CrMnGaC (P6_3mc, hexagonal) was studied in r²SCAN, where its formation energy per atom equals -0.12 eV atom⁻¹.

Within r²SCAN, Th3SiC (Cmcm, orthorhombic) is found to have a calculated density of 10.12 g/cm3, an energy relative to competing phases of 31 meV atom⁻¹, an E_coh per atom of 6.51 eV atom⁻¹ and a DOS at the Fermi level of 0.65 per eV per atom.

elemental mercury (Hg) (P4_132, cubic) was studied in r²SCAN, where its net magnetization equals 0.00 μ_B/atom.

RaAl2Se4 (I422) was studied in r2SCAN+rVV10, where its formation energy per atom equals -1.49 eV atom⁻¹.

silver indium ditelluride (AgInTe2) (Pna2_1, orthorhombic) was studied in r2SCAN+rVV10, where its calculated band gap Eg equals 0.65 eV. Experimentally, AgInTe2 (I-42d) has a band gap of 0.95 eV (photoconductivity).

beryllium carbonate (BeCO3) (R3, rhombohedral) was studied in r2SCAN0, where its formation energy per atom equals -1.94 eV atom⁻¹. Experimentally, BeCO3 (phase not stated) has a formation enthalpy of -1025.1 kJ/mol (298.15 K).

CsPdF5 (P-1) (no spin) was studied in r2SCAN+rVV10, where its volume equals 16.7 Å³ per atom.

TlSrPbTaO6 (R3, rhombohedral) was studied in r²SCAN, where its calculated density equals 9.16 g/cm3, its energy relative to competing phases equals 119 meV atom⁻¹ and its E_coh per atom equals 5.33 eV atom⁻¹.